crystal & space group & system & method & remark & result & measured \\
\hline
trigonal Al4In2N5Sb & P3m1, #156 & - & rev-vdW-DF2 & - & average volume per atom 14.5 Å³ per atom & - \\
15R-carborundum & R3m, #160 & - & PBEsol & - & me* 0.35 m_0 & electron mass 1 m_e (15R) \\
orthorhombic Ni2IrFe & Pmm2, #25 & at 6 GPa & PW91 & - & magnetic moment 0.96 μB/atom & - \\
SnCO4 & I-4 & -2.4% biaxial strain in the (001) plane & PBE0@PBE & - & calculated direct gap Eg,dir 5.682 eV & - \\
trigonal Ga4TeSeS2 & P3m1, #156 & -2% biaxial strain in the (0001) plane & PBE+D3(BJ) & - & ε⊥ (normal to the (0001) plane) 1.131 % & - \\
orthorhombic PbSn2Si & Pmm2, #25 & - & PET-OMat-S (machine-learned potential) & - & average volume per atom 33.8 Å³ per atom & - \\
CsCl-type rubidium chloride & - & -1.2% biaxial strain in the (110) plane & RPBE & - & average volume per atom 35.8 Å³ per atom & unstrained RbCl (Fm-3m): volume 35.60 Å³/atom (diffraction) \\
monoclinic PtGe4Se2Te3 & Cm, #8 & - & PBEsol & - & near-Fermi-level density of states (DOS, window half-width ≈ 0.2 eV) 0.584 states/eV per atom & - \\
orthorhombic In3P2As & Imm2, #44 & +3% uniaxial strain along [100] & HSE06 & - & calculated band gap 0.64 eV & - \\
monoclinic Al4GaInN6 & Cm, #8 & -3% biaxial strain in the (010) plane & TPSS & - & me* 0.25 m_0 & - \\
trigonal PtWSe2Te2 & P3m1, #156 & - & optB88-vdW & doubtful: it includes the strain energy of another functional's geometry & ΔHf -0.02 eV atom⁻¹ & - \\
CuAu-ordered InGaSb2 & P-4m2 & -0.5% biaxial strain in the (001) plane & LDA & - & strain energy 0.492 meV/atom; mean in-plane stress (negative in compression) -0.379 GPa & - \\
MgI2 & P63mc & - & PBE+D3(BJ) & without LO-TO splitting & highest Γ-point phonon frequency 292 1/cm & - \\
cubic mercury(II) fluoride & - & - & PBE & - & mass per unit volume 8.856 g/cm^3; mean NN distance 2.440 Å; a-axis lattice constant 5.635 Å; Hg-site bond length averaged over the 8 nearest neighbours 2.440 Å & a = 5.54 Å (fluorite type) \\
D022 Pd3Nb & I4/mmm, #139 & - & PBE & - & near-Fermi-level density of states (DOS, window half-width ≈ 0.2 eV) 0.468 states/eV per atom; mean Fermi velocity ⟨vF⟩ 4.587 10⁵ m/s & - \\
Ca4Bi2O & I4/mmm & -3% uniaxial strain along [001] & PBEsol & doubtful & low-frequency dielectric constant 23.5 & - \\